C7H11N3O2S (P-1): calculated and measured properties

Volume
- calculated, r2SCAN+rVV10: 8.89 Å³/atom
- lab: 9.66 Å³/atom (298 K, diffraction)